{"formula": "GdAlO3 perovskite", "sg": "Pnma", "case": "(100) surface, ending in 2 O over Gd, Al2O2, Gd, 2 O, 2 O, Gd and Al2O, from the bulk band edges", "xc": "DFT-HSE06", "ionization potential [eV]": 7.7}
{"formula": "(100)-oriented type-I clathrate Si surface", "sg": "Pm-3n, cubic", "case": "terminated by 6 Si over 2 Si, from the bulk band edges", "xc": "DFT-HSE06", "ionization potential [eV]": 5.8, "experimental value": "Si (diamond, Fd-3m): ionisation energy = 5.3 eV (single crystal, (100) face, clean 2x1 reconstructed surface)"}
{"formula": "barium copper oxide BaCuO2", "sg": "Cmcm, orthorhombic", "case": "(001) surface plane, terminated by BaCuO2 over BaCuO2, pattern: 1 of 2 that end so, from the bulk band edges", "xc": "DFT-r2SCAN", "ionization potential [eV]": 3.6}
{"formula": "yttrium magnesium manganese oxide Y2MgMnO6", "sg": "C2/m, monoclinic", "case": "(31-1) surface plane, terminated by 2 O over O, from the bulk band edges", "xc": "DFT-HSE06", "ionization potential [eV]": 7.5}
{"formula": "ZnInGaTeSe3", "sg": "P1", "case": "(001) surface, ending in half a plane of Te over Ga, from the bulk band edges", "xc": "DFT-HSE06", "ionization potential [eV]": 6.1}
{"formula": "(210)-oriented B1 NaH surface", "case": "terminated by a half layer of NaH over NaH, from the bulk band edges", "xc": "DFT-r2SCAN", "ionization potential [eV]": 4.6}
{"formula": "(001)-oriented α-Zn2V2O7 surface", "sg": "C2/c, monoclinic", "case": "terminated by Zn over O, from the bulk band edges", "xc": "DFT-r2SCAN", "ionization potential [eV]": 7.0}
{"formula": "calcium nickel ruthenium oxide Ca2NiRuO6", "sg": "C2/m, monoclinic", "case": "(001) surface plane, terminated by Ni over O, from the bulk band edges", "xc": "DFT-r2SCAN", "ionization potential [eV]": 4.2}
{"formula": "Sn2MoO6", "sg": "P42/mnm", "case": "(101) surface, ending in O over Sn, O, O and Mo, from the bulk band edges", "xc": "r2SCAN+U", "ionization potential [eV]": 5.3}
{"formula": "tungsten molybdenum selenide W7MoSe16", "sg": "P-6m2, hexagonal", "case": "(0001) surface plane, terminated by 4 Se over W3Mo, from the bulk band edges", "xc": "DFT-HSE06", "ionization potential [eV]": 5.2}
{"formula": "(100)-oriented theta-Al2O3 surface", "case": "terminated by O over AlO, from the bulk band edges", "xc": "DFT-HSE06", "ionization potential [eV]": 7.8}
{"formula": "(100)-oriented BaCuSeF surface", "sg": "P4/nmm, tetragonal", "case": "terminated by BaCuSeF over BaCuSeF, from the bulk band edges", "xc": "DFT-r2SCAN", "ionization potential [eV]": 3.2, "experimental value": "BaCuSeF (P4/nmm): ionisation energy = 5.17 eV (film, XPS/UPS)"}